Computed values

* NiTe3 (C2/m), (111) surface, no spin: r2SCAN+rVV10 surface energy 0.59 J/m²
* LaHf2TaC2N2 (R-3m): r²SCAN magnetic moment 0.00 μB per atom
* ScNiP (Pnma), (210) surface: r²SCAN adsorption energy of whole CH4 in r2SCAN -0.22 eV
* Lu2InSi2 (P4/mbm), compare: mixture: RPBE band gap in RPBE 0.00 eV
* TiSn2O6 (Pbcn): r2SCAN+rVV10 shear modulus 96 GPa, Young's modulus 250 GPa
* Cs3Ti5O11 (P21/m): r²SCAN computed band gap 0.00 eV
* Cu2Te3I2 (R-3m): r2SCAN+rVV10 magnetic moment 0.00 μB per atom
* TiMoCrAl2C2 (R3m): r²SCAN computed band gap 0.00 eV
* LaCo2As2 (I4/mmm): r²SCAN magnetic moment 0.40 μB per atom; vs lab value: net moment = 0.176 μB/atom (with 1.98 Co atoms per formula unit, at 10 K, from the magnetisation in a field, on a polycrystal)
* CdGaON (P-3m1): r²SCAN computed least direct gap 0.41 eV
* Lu2Zn6Th2O6S7 (Amm2): r²SCAN computed least direct gap 2.59 eV
* MgBeO2 (I-42d): r²SCAN formation energy -2.83 eV per atom
* CaUZr22O24N16 (Pm): r2SCANh volume 14.4 Å³ per atom
* (001) ScHf8TiN12 surface (P2/m): r²SCAN work function 3.68 eV
* CsRbPdGe2 (C2): r2SCAN+rVV10 formation energy -0.22 eV per atom
* Fe10BeSi6 (P-31m): r²SCAN largest atomic moment 2.01 μB, magnetisation 1.11 T, size of the spin polarisation at Fermi level 49 %, lead of parallel spins over the best other order 62 meV per magnetic atom
* Ti2PdAl8 (P4/mmm): r²SCAN density 3.95 g/cm³, energy above competing phases 60 meV/atom, cohesive energy 4.28 eV/atom, states at Fermi level 0.52 per eV per atom
* Cd19Te15Se4 (P3): HSE06 computed band gap 1.33 eV
* orthorhombic WTe2, neutral tellurium vacancy defect (VTe), Te-rich: r2SCAN+rVV10 formation energy 2.28 eV
* Co4Ni5Zn (Cmmm): r²SCAN density 9.13 g/cm³, cohesive energy 4.41 eV/atom, states at Fermi level 0.648 per eV per atom
* CuCd2AlTe4 (I-4): r2SCAN+rVV10 formation energy -0.45 eV per atom
* RbSbO3 (P6322): HSE06 computed least direct gap 4.73 eV, computed band gap with spin-orbit coupling 4.58 eV
* (001) D022 TaAl3 surface: r²SCAN surface energy 2.22 J/m²
* Tc3GeAs6 (R-3m): r2SCAN+rVV10 density 8.21 g/cm³, energy above competing phases -41 meV/atom, cohesive energy 4.55 eV/atom
* Ti8W2Os7Si2 (I4/mmm): r²SCAN density 12.82 g/cm³, cohesive energy 6.94 eV/atom, states at Fermi level 0.259 per eV per atom
* Sc2TiN3 (P4/nmm): LAK computed band gap 0.00 eV
* Gd3MgAlSi3O10N2 (I41/a): r²SCAN shear modulus 103 GPa, Young's modulus 257 GPa
* Pb5Sn5Se9S (Pmc21): vdW-DF3-opt2 barrier to sliding 3.75 meV/Å²
* La2Si2O7 (P-1): r²SCAN magnetic moment 0.00 μB per atom
* Ta5Ge3B (P63/mcm): r²SCAN shear modulus 123 GPa, Young's modulus 311 GPa
* Na3Fe6Co18SiP14 (Cmm2): r²SCAN shear modulus 95 GPa, Young's modulus 234 GPa
* Mn2FeVN4 (P4/mmm): HSE06 computed band gap 0.00 eV